InAlPSb (space group P2221) / PBEsol / calculated largest Eg near the Fermi energy: 0.277 eV / calculated HOMO-LUMO gap: 0.277 eV
SrBi2O6 (space group P-31m), Ru_Bi center, 12.5% Ru / r2SCAN / calculated largest Eg near the Fermi energy: 1.018 eV / calculated HOMO-LUMO gap: 1.018 eV; vs experimental value: undoped SrBi2O6 (P-31m): optical gap = 2.0 eV (diffuse reflectance)
Zr3Pt4Sb4 (space group I-42m) / HSE06 / calculated largest Eg near the Fermi energy: 1.428 eV / calculated HOMO-LUMO gap: 1.428 eV
In5Ga3Te2Se6 (space group P1) / vdW-DF-cx / calculated largest Eg near the Fermi energy: 0.478 eV / calculated HOMO-LUMO gap: 0.478 eV
Cd3ZnS2Se2 (space group Cmm2), Sb_Se center, 1 in 8 / r2SCAN0 (remark: doubtful) / calculated largest Eg near the Fermi energy: 1.688 eV
Fr2TlTaO4 (space group Imm2) / TASK / calculated largest Eg near the Fermi energy: 5.612 eV / calculated HOMO-LUMO gap: 5.612 eV
Zn2SnSiN4 (space group Pmn21) / LDA / calculated largest Eg near the Fermi energy: 1.368 eV / calculated HOMO-LUMO gap: 1.368 eV
CoGaB2O6 (space group R-3), V_O^{0} center, 40-atom cell / PBEsol (remark: doubtful) / calculated largest Eg near the Fermi energy: 0.233 eV
ZrSSe (space group P3m1), As_Se center (site 4 of 4), 8.33% As / HSE06+D3(BJ) / calculated largest Eg near the Fermi energy: 0.212 eV / calculated HOMO-LUMO gap: 0.000 eV; vs experimental value: ZrSSe (P-3m1): band gap = 1.46 eV (single crystal, n-type, approximate)
MgTa2O6 (magnesium ditantalate) (space group P42/mnm), Si_O center (site 1 of 2), 1 in 24 / DSH / calculated largest Eg near the Fermi energy: 2.805 eV / calculated HOMO-LUMO gap: 2.191 eV; vs experimental value: undoped MgTa2O6 (P42/mnm): band gap = 4.28 eV (absorption edge in optical transmission)
In5Ga3Se8 (space group Pm), I_Se center (site 8 of 8), 1 in 16 / SOGGA11 / calculated largest Eg near the Fermi energy: 0.821 eV / calculated HOMO-LUMO gap: 0.000 eV
MgHg3ZnTe5 (space group Cm), I_Te center (site 3 of 5), 1 in 15 / HSE06 / calculated largest Eg near the Fermi energy: 0.358 eV / calculated HOMO-LUMO gap: 0.000 eV
Ga2PSb (space group P1) / rSCAN / calculated largest Eg near the Fermi energy: 0.401 eV / calculated HOMO-LUMO gap: 0.401 eV
BaLaNO (space group Pca21) / HSE06 / calculated largest Eg near the Fermi energy: 2.028 eV / calculated HOMO-LUMO gap: 2.028 eV
KO2Cl (space group Cmcm), Se_Cl center, 1 in 8 / HSE06 / calculated largest Eg near the Fermi energy: 2.117 eV / calculated HOMO-LUMO gap: 2.117 eV / net spin magnetisation per cell: 1 μB
Fr4IrO4 (space group C2/m), V_O^{0} center, 36-atom cell / HISS (remark: not the ground state; doubtful) / calculated largest Eg near the Fermi energy: 1.611 eV
InAlN2 (space group Cm), neutral In interstitial, 32-atom cell / r2SCAN+D4 / calculated largest Eg near the Fermi energy: 1.020 eV / calculated HOMO-LUMO gap: 0.000 eV; vs experimental value: Al0.5In0.5N (alloy, wurtzite, P63mc): optical gap = 2.56 eV (film, sputtered on sapphire, degenerate n-type 10^20-10^21 cm-3, Burstein-Moss shifted)
Rb2AuBi (space group Cmcm), Mg_Au center, 25% Mg / HSE06 / calculated largest Eg near the Fermi energy: 0.854 eV / calculated HOMO-LUMO gap: 0.000 eV
tetragonal Sr$_{2}$SnO$_{4}$ (strontium tin oxide) (space group P4$_{2}$/ncm), Re incorporated on the Sn sublattice, substituted fraction x = 1/4 / AM05 / calculated largest Eg near the Fermi energy: 1.842 eV / calculated HOMO-LUMO gap: 0.479 eV; vs experimental value: undoped Sr2SnO4 (Cmce): optical gap = 4.6 eV (roughly, at an unstated temperature, by optical absorption)
InAl3P2As2 (space group Amm2), V_Al^{0} center (site 1 of 2), 32-atom cell / HSE06 (remark: doubtful: a hybrid seldom loses a moment, so this one has probably kept a false state from its start) / calculated largest Eg near the Fermi energy: 0.607 eV / calculated HOMO-LUMO gap: 0.000 eV / net spin magnetisation per cell: 0.000 μB / maximum local spin moment: 0.000 μB
AgNCO (space group P21/m), Li_Ag center, 1 in 8 / HSE06+D3(BJ) / calculated largest Eg near the Fermi energy: 4.533 eV / calculated HOMO-LUMO gap: 4.533 eV
LiVSe2 (space group R3m) / HSE06 / calculated largest Eg near the Fermi energy: 0.745 eV / calculated HOMO-LUMO gap: 0.745 eV
CaH2F4 (space group Fddd) / HSE06 / calculated largest Eg near the Fermi energy: 9.986 eV / calculated HOMO-LUMO gap: 9.986 eV
zinc orthosilicate-II / HSE12 / calculated largest Eg near the Fermi energy: 5.296 eV / calculated HOMO-LUMO gap: 5.296 eV; vs experimental value: Zn2SiO4 (willemite, R-3): band gap = 5.4 eV